First-principles data

Q: What does r2SCAN give for Nb3C2O2 in R-3m?
A: The formation enthalpy is -1.4 eV/atom.

Q: What does r2SCAN+rVV10 give for Pd5Pt3As16 in R-3?
A: The shear modulus is 81 GPa and the Young's modulus is 203 GPa.

Task: estimate the HSE06 result for Sc23MoTeSe23S24 in P1.
Answer: calculated band gap Eg 1.5 eV

Q: What does r2SCAN give for Nb3Ir3Pt2 in P42/n?
A: The bulk modulus B is 288 GPa.

Q: What does HSE06 give for Cu6Sr5O8 in Im-3m, no. 229?
A: The calculated band gap Eg is 3.1 eV.

Q: What does r2SCAN give for Ca2P2O7·H2O in P21/c, no. 14?
A: The shear modulus is 30 GPa and the Young's modulus is 74 GPa.

Q: What does r2SCAN give for Nb6AsS7 in P-6?
A: The bulk modulus B is 95 GPa.

Q: What does r2SCAN give for Pd5Cs9C5 in R-3, no. 148?
A: The calculated band gap Eg is 0.0 eV.

Task: estimate the HSE06+D3 result for W3S14 in P3, no. 143.
Answer: net magnetization 0.0 Bohr magnetons per atom

Q: What does r2SCAN, against HSE06's band edges give for the H interstitial in ZnCdTe2 in R3m, no. 160?
A: The donor ionisation energy (EC − ED) is 0.64 eV, the acceptor ionization energy ΔEA from the valence band edge is 0.98 eV, the depth ΔE of the deepest defect level from the closer of Ec and Ev is 0.64 eV and the formation energy of H_i⁺ at the VBM is 1.08 eV.

Task: estimate the r2SCAN result for YRu2 in P63/mmc.
Answer: V/N 18 A^3/atom

Q: What does PBEsol give for lanthanum dysprosium oxide (LaDyO3) in Pnma, no. 62?
A: The bulk modulus B is 148 GPa.

Q: What does r2SCAN+rVV10 give for InBrF2 in I41/amd, no. 141?
A: The V/N is 25 A^3/atom.

Task: estimate the r2SCAN result for Ni5Pa in F-43m, no. 216.
Answer: maximum atomic magnetic moment μ_max 0.29 μB, saturation magnetic polarisation Js 0.13 T and spin polarization ratio at the Fermi energy (absolute value) 71 %

Q: What does DD-r2SCANH with spin-orbit coupling give for ScSbO3 in R3m, no. 160?
A: The calculated band gap Eg is 5.5 eV.

Q: What does r2SCAN give for a (010) slab of Al5Re3Sm4 in P21/m, no. 11?
A: The work function Φ is 2.9 eV.

Task: estimate the r2SCAN result for Ir2Ni2Fe in R-3m, no. 166 (remark: the magnetic order is undecided).
Answer: maximum atomic magnetic moment μ_max 3.09 μB, saturation magnetic polarisation Js 0.85 T, spin polarization ratio at the Fermi energy (absolute value) 36 % and FM stabilisation energy against the most favourable competing order 0.0 meV per magnetic atom

Q: What does r2SCAN give for a (001) slab of AlCuPt4 in Cmmm, no. 65?
A: The surface energy σ is 2.1 J m⁻².

Q: What does r2SCAN give for a (010) slab of Ta2Si3As in Cmcm, no. 63?
A: The work function Φ is 5.2 eV.

Task: estimate the PBEsol ΔSCF, scaled to measurement result for KLuO2 in R-3m.
Answer: estimated lowest 4f→5d absorption energy of Ce³⁺ 2.38 eV

Q: What does r2SCAN give for Zr2TeO6 in P21/c, no. 14?
A: The V/N is 13 A^3/atom.

Task: estimate the r2SCAN+rVV10 result for the (032) surface of AlSbO4 in P21212.
Answer: surface energy σ 1.9 J m⁻²

Q: What does HSEsol give for MgK2H4 in Pnma, no. 62?
A: The net magnetization is 0.0 Bohr magnetons per atom.

Q: What does r2SCAN give for L10 IrMn?
A: The mean formation energy of a set of vacancies is 2.50 eV.

Task: estimate the r2SCAN result for InY3SbAsTe2 in R3m, no. 160.
Answer: net magnetization 0.0 Bohr magnetons per atom

Task: estimate the r2SCAN result for TiAl2Li2Si3O12 in P21, no. 4.
Answer: shear modulus 49 GPa and Young's modulus 113 GPa

Q: What does r2SCAN+rVV10 give for NbBaO3 in Cmcm, no. 63?
A: The theoretical density is 6.66 g/cm³, the E_compound − E_competing phases is 42 meV per atom, the cohesive energy per atom is 6.66 eV/atom and the electronic DOS g(EF) is 0.24 per eV per atom.

Q: What does r2SCAN+rVV10 give for Tl2SiSe3 in P-1?
A: The average surface energy of the equilibrium crystal shape is 0.24 J m⁻², the relative area of the most exposed facet family in the Wulff construction is 25 %, the flatness of the equilibrium crystal shape is 1.59, the elongation of the Wulff shape is 1.3, the sphericity Ψ of the equilibrium particle shape is 0.82 and the formation energy at a particle size of 5 nm is -0.486 eV/atom.

Q: What does r2SCAN give for LiAu3Ti2O6 in C2/m?
A: The theoretical density is 8.96 g/cm³ and the cohesive energy per atom is 5.17 eV/atom.

Q: What does r2SCAN give for Ni2Cu14Te15 in Pm, no. 6?
A: The theoretical density is 6.43 g/cm³, the E_compound − E_competing phases is 92 meV per atom, the cohesive energy per atom is 3.18 eV/atom and the electronic DOS g(EF) is 0.53 per eV per atom.

Task: estimate the HSEsol result for Ba5Sr2O9 in I4/mmm, no. 139 (remark: without LO-TO splitting).
Answer: ω_max(Γ) 1025 cm-1

Task: estimate the r2SCAN result for Rh4PrB4 in P42/nmc, no. 137.
Answer: shear modulus 99 GPa and Young's modulus 260 GPa